PtAg3 (Pm-3m) / MACE-MPA-0 (machine-learned potential) / longitudinal wave speed cL in a polycrystal: 3.636 km s⁻¹ / polycrystalline shear wave velocity: 1.759 km s⁻¹ / elastic-constant Debye temperature TD: 227.8 K
rock-salt indium(III) nitride (Fm-3m) / HSEsol / Poisson's ratio from the Hill-averaged bulk and shear moduli: 0.258 / longitudinal wave speed cL in a polycrystal: 6.445 km s⁻¹ / polycrystalline shear wave velocity: 3.680 km s⁻¹ / elastic-constant Debye temperature TD: 529.0 K; vs measured: InN (P63mc): Debye temperature 660 K (calorimetric, fit over narrow temperature range, heat capacity Debye fit)
digallium pentatelluride (I4/m), ε_[100] = +1%, uniaxial / HSE06 / calculated smallest direct gap: 1.715 eV; vs measured: Ga2Te5 (I4/m): smallest direct gap 1.36 eV (film, optical absorption corrected for scattering)
scheelite-type lanthanum arsenate / r²SCAN / volume per atom: 13 Å3/atom
NbMnAl (P63/mmc) / r²SCAN / density of states within about 0.2 eV of the Fermi energy: 0.550 states/eV per atom / spin polarisation in the vicinity of the Fermi level: 2.94 % / maximum local spin moment: 3.458 μB
Pb3GeSe4 (I4/mmm) / r²SCAN / calculated smallest direct gap: 0.375 eV
Zr5Ru4In intermetallic (P4/mmm) / r2SCAN+SOC / formation energy per atom: -0.6 eV atom⁻¹
La3Pt2CuIn3 intermetallic (P-62m) / r2SCAN+D3(BJ)-ATM / calculated VBM–CBM gap: 0.0 eV